Calculations on Cs2CuMnI3Cl3 (Fmm2) with SevenNet-0 (machine-learned potential) yield an atomic volume of 35 Å^3/atom.
With PET-MAD-S 1.6 (machine-learned potential), we obtain for tetragonal BaGeAs2 (I-42d) an atomic volume of 29 Å^3/atom.
With r2SCAN meta-GGA, we obtain for monoclinic SnFeMnF6 (C2) an atomic volume of 15 Å^3/atom.
Calculations on monoclinic ZrHf7C4S2O2 (Pm) with r2SCAN meta-GGA yield an atomic volume of 14 Å^3/atom.
With SevenNet-0 (machine-learned potential), we obtain for LaAlPb2 (P-3m1) an atomic volume of 30 Å^3/atom.
With PET-OMat-S (machine-learned potential), we obtain for monoclinic Bi2FeF8 (C2/m) an atomic volume of 15 Å^3/atom.
Calculations on rhombohedral AlHf2N (R-3m) with r2SCAN meta-GGA yield an atomic volume of 16 Å^3/atom.
With PET-OMat-S (machine-learned potential), we obtain for tetragonal CuZr8 (I4/mmm) an atomic volume of 22 Å^3/atom.
Calculations on rhombohedral Bi3Ir4AsS4 (R3) with GGA-PBEsol yield an atomic volume of 18 Å^3/atom.
With GGA-PBEsol, we obtain for Mn4NiPd5Cu2 (I4/mmm) an atomic volume of 13 Å^3/atom.
Calculations on orthorhombic Al2In4B2Sb5As3 (Imm2) with GGA-PBEsol yield an atomic volume of 26 Å^3/atom.
With GGA-PBEsol, we obtain for tetragonal CoFe6 (I4/mmm) an atomic volume of 11 Å^3/atom.
Calculations on triclinic VNb3O10 (P1) with GGA-PBEsol yield an atomic volume of 12 Å^3/atom.
Calculations on monoclinic HgCd3S3Se (Cm) with r2SCAN meta-GGA yield an atomic volume of 26 Å^3/atom.
Calculations on La4Se3S5 (P1) with r2SCAN meta-GGA yield an atomic volume of 24 Å^3/atom.
Calculations on monoclinic Ni3Fe2 (C2/m) with GGA-PBEsol yield an atomic volume of 11 Å^3/atom.
Calculations on monoclinic Ga3In5Te2Se6 (Cm) with r2SCAN+D3(BJ) yield an atomic volume of 29 Å^3/atom.
With MACE-MPA-0 (machine-learned potential), we obtain for orthorhombic Au3Yb (Pmmn) an atomic volume of 20 Å^3/atom. In experiments on Au3Yb (Pmmn), the volume is 18.70 Å³/atom (diffraction).
Calculations on cubic Ir4CrV3Ti8 (Pm-3m) with LAK (remark: doubtful) yield an atomic volume of 15 Å^3/atom.
Calculations on orthorhombic SnSc4S3 (Cmmm) with GGA-PBEsol yield an atomic volume of 19 Å^3/atom.
Calculations on monoclinic InSbTe3 (P2/m) with r2SCAN+D3(BJ) yield an atomic volume of 32 Å^3/atom.
With rev-vdW-DF2, we obtain for monoclinic Zr2HfS3Se3 (Cm) an atomic volume of 24 Å^3/atom.
With HISS, we obtain for rhombohedral InYS2 (R3m) an atomic volume of 26 Å^3/atom.
With GGA-PBEsol, we obtain for monoclinic HfSrBaS4 (P2_1/m) an atomic volume of 28 Å^3/atom.
Calculations on monoclinic Sn3Ti2S6Se4 (C2/m) with vdW-DF-cx yield an atomic volume of 23 Å^3/atom.
With GGA-PBEsol, we obtain for tetragonal FeTa5 (P4/mmm) an atomic volume of 16 Å^3/atom.
Calculations on monoclinic Ga3AlNa4P4H4 (Cm) with PET-MAD-S 1.6+D3(BJ) (machine-learned potential) yield an atomic volume of 17 Å^3/atom.
Calculations on Y2RhPd (I4/mmm) with r2SCAN meta-GGA yield an atomic volume of 21 Å^3/atom.
Calculations on monoclinic Ga2In3Tl3C6 (Pm) with r2SCAN meta-GGA yield an atomic volume of 17 Å^3/atom.
With GGA-PBEsol, we obtain for Ca2Pd3Sb2 (C2/m) an atomic volume of 21 Å^3/atom.
Calculations on monoclinic Sn3InLa3 (C2/m) with r2SCAN+D3(BJ) yield an atomic volume of 30 Å^3/atom.
Calculations on monoclinic BiIn3Se (P2_1/m) with PET-OMAD-S (machine-learned potential) yield an atomic volume of 29 Å^3/atom.